Computed values

Crystal; Symmetry; System; Method; Remark; Result; expt.
ZrTaCu₂; P4mm; at p = 2 GPa; revPBE; -; density of states N(E) averaged over approximately E_F ± 0.4 eV 0.912 states/eV per atom; -
CoCuAl₃; I4mm; -; PBEsol; -; heat of formation -0.30 eV/atom; -
Mg₂TlInI₈; Cmmm; -; SevenNet-0 (machine-learned potential); -; lowest zone-center optical phonon frequency (negative if imaginary) -46.28 cm-1; -
SnSiO4; P21/c; at 4 GPa; PBEsol; -; "lowest zone-center optical phonon frequency (negative if imaginary) 137.8 cm-1; average ε_∞ 4.020; static refractive index n(0) averaged over directions 2.005"; -
SnSbBr; P3m1; -; rVV10; doubtful: it relaxed to a cell whose proportions differ from the given one's by over 8%; lowest zone-center optical phonon frequency (negative if imaginary) 37.94 cm-1; -
Al₃PAs₂; P3m1; -; RPBE; -; volume 23.1 Å^3/atom; -
ordered Zr₀.₅Ti₀.₅O₂; I4̄m2; -3% biaxial strain parallel to (001), zero out-of-plane strain; MACE-MPA-0+D3(BJ) (machine-learned potential); without LO-TO splitting; maximum zone-center phonon frequency (no LO-TO splitting) 724 cm-1; unstrained Zr0.5Ti0.5O2 (zirconium titanate, Zr/Ti disordered, Pbcn): highest zone-centre phonon 790 cm⁻¹ (powder, Raman spectroscopy)
1T-hafnium(IV) selenide; P3̄m1; (0001) in-plane biaxial strain of +1.5%; rev-vdW-DF2; without LO-TO splitting; maximum zone-center phonon frequency (no LO-TO splitting) 209 cm-1; -
Hf2Zr2AuCu; C2/m; -3% biaxial strain in the (010) plane; PBEsol; -; volume 18.8 Å^3/atom; -
YInGa₄N₆; Cm; (010) in-plane biaxial strain of +2.4%; PBE; -; "longest Y bond length in the first coordination shell 2.338 Å; ε_zz (z normal to the (010) plane) -1.808 %"; -
In₃Li₅O₄; Pm; -; PBEsol; -; "mass per unit volume 4.282 g/cm3; nearest-neighbor distance averaged over all atoms 1.910 Å; lattice constant a 5.053 Å; length of lattice vector b 6.134 Å; c 6.040 Å; interaxial angle β in the conventional cell 113.4 degrees"; -
PtNiSi₂; Pmc2₁; (001) in-plane biaxial strain of -1.5%; r²SCAN; -; volume 13.2 Å^3/atom; -
CdInAlO₄; R3m; (0001) in-plane biaxial strain of +0.75%; LDA; -; volume 12.1 Å^3/atom; -
Sn₃Ge₄SeTe₆; Cm; -; TASK; -; effective mass of electrons 0.25 m_e; -
BaAgAs; P6₃/mmc; -; HSEsol; -; calculated direct band gap 0.561 eV; -
WS₂ (tungsten(IV) sulfide); P6₃/mmc; (0001) in-plane biaxial strain of +2%; GFN1-xTB (tight binding); -; "total energy per atom referenced to zero strain 9.752 meV/atom; average in-plane stress (tensile positive) 4.450 GPa"; -
HfSnO4; P4/mmm; at 8 GPa; HSE06@PBE; -; calculated band-gap energy 2.59 eV; -
TiNbRu₄Al₂; P4/mmm; (001) in-plane biaxial strain of +2%; LAK; -; density of states N(E) averaged over approximately E_F ± 0.2 eV 0.595 states/eV per atom; -
ordered Sc₀.₅In₀.₅N; R3̄m; (112̄0) in-plane biaxial strain of +2%; HSE06+SOC; -; calculated band-gap energy 2.86 eV; -
ordered Ga₀.₅Al₀.₅P; P4̄m2; -; r²SCAN; without LO-TO splitting; maximum zone-center phonon frequency (no LO-TO splitting) 438 cm-1; -
Sb₂STe₂; -; free-standing 2D crystal, +0.75% equibiaxial in-plane strain; LDA; -; "total energy per atom referenced to zero strain 0.848 meV/atom; mean in-plane 2D stress (positive = tensile) 0.651 N/m"; -
TaMo₃S₅Te₃; Pm; (001) in-plane biaxial strain of -2.4%; PBE+D3(BJ); -; "longest Ta bond length in the first coordination shell 2.389 Å; ε_zz (z normal to the (001) plane) 1.075 %"; -
NaCl-type cadmium(II) telluride; -; -; PBEsol; -; K_0 56 GPa; bulk modulus 68.7 GPa (6-coordinate, high-pressure phase)
Mg₅ZnS₆; R3; -; SevenNet-l3i5 (machine-learned potential); -; lowest zone-center optical phonon frequency (negative if imaginary) 83.04 cm-1; -